Calculated properties

1. orthorhombic TaSbO4 (space group Pnna): HSE06 heat of formation -2.3 eV atom⁻¹
2. Nd5Ir2O12 (space group C2/m): r2SCAN heat of formation -2.8 eV atom⁻¹
3. tetragonal La2Be2GeO7 (space group P-421m): r2SCAN heat of formation -3.1 eV atom⁻¹
4. monoclinic La5Pt2O12 (space group C2/m): r2SCAN heat of formation -2.7 eV atom⁻¹
5. CdI2-type zirconium(IV) telluride: rVV10 heat of formation -0.8 eV atom⁻¹; vs experiment: formation enthalpy = -294.1 kJ/mol (powder, 298.15 K, fluorine combustion calorimetry)
6. tetragonal BeCdGe2As4 (space group I-42m): HSE06 heat of formation -0.1 eV atom⁻¹
7. orthorhombic thorium tritelluride (ThTe3) (space group Cmcm): r2SCAN+rVV10 heat of formation -1.1 eV atom⁻¹
8. orthorhombic CuCrHfSe4 (space group Imma): r2SCAN heat of formation -1.0 eV atom⁻¹